Within GW (G0W0@PBE), SiO2 (space group Cc) is found to have a computed VBM–CBM gap of 8.70 eV. In experiments on SiO2 (P3221), the optical gap is 8.5 eV (the onset of absorption, not the exciton's peak, at 80 K, by optical absorption, on a single crystal).

Within HSE06@PBE, a two-dimensional (2D) nanosheet of Ga2 In2 S1 Se3 (both in-plane lattice constants changed by +2.4%) (remark: doubtful) is found to have an ionisation energy of 6.40 eV.

Se5 Te1 (space group C2) (under biaxial strain of +1% in the (010) plane) was studied in PBEsol, where its volume per atom equals 25.6 Å^3/atom.

Within PBE, a two-dimensional (2D) nanosheet of Nb2 Se7 Ta2 Te1 (remark: doubtful) is found to have a vacuum work function of 4.88 eV.

Within PBEsol, SnGeCSe (space group R3m) is found to have a ρ of 5.471 g/cm3, a mean NN distance of 2.215 Å, a cell length a of 4.080 Å, a cell parameter along the c axis of 17.84 Å and a mean Se-site bond distance (CN = 4) of 2.585 Å.

Within PET-OMat-S (machine-learned potential), N5 Ta3 Zr2 (space group I4/mmm) is found to have a lowest Γ-point phonon frequency excluding acoustic modes (imaginary reported as negative) of -153.2 1/cm.

K1 La1 O6 Zr2 (space group I4̄2m) (under biaxial strain of -1.2% in the (001) plane) was studied in SevenNet-l3i5 (machine-learned potential), where its strain energy equals 3.357 meV/atom and its average in-plane stress (tensile positive) equals -3.161 GPa.

A two-dimensional (2D) nanosheet of Hf1 S12 Sn4 Zr1 (uniaxial Δa/a_0 = +2%, with a the shortest lattice vector) was studied in PBE0@PBE, where its computed smallest direct gap equals 2.763 eV.

Co2 Ni1 Rh1 (space group P4/mmm) was studied in PET-OMat-S (machine-learned potential), where its formation energy from the elements equals 0.06 eV atom⁻¹.

Within PBE, Na3VO4 (space group I-42m) (+2.4% biaxial strain in the (001) plane, other dimensions held) is found to have a strain energy of 5.225 meV/atom and an average in-plane stress (tensile positive) of 2.148 GPa.

Mg6S3Te2Se (space group P31m) (-0.5% biaxial strain in the (0001) plane) was studied in PET-OMAD-S (machine-learned potential), where its volume per atom equals 26.2 Å^3/atom.

Mn1 Te1 (space group Fm3̄m) (+1.5% (111) biaxial strain, out-of-plane dimension fixed) was studied in HSE06 (remark: not the ground state), where its maximum local spin moment equals 4.564 μB. As measured, unstrained Mn1 Te1 (NiAs type, P63/mmc) has an ordered moment of 5 μB (for Mn).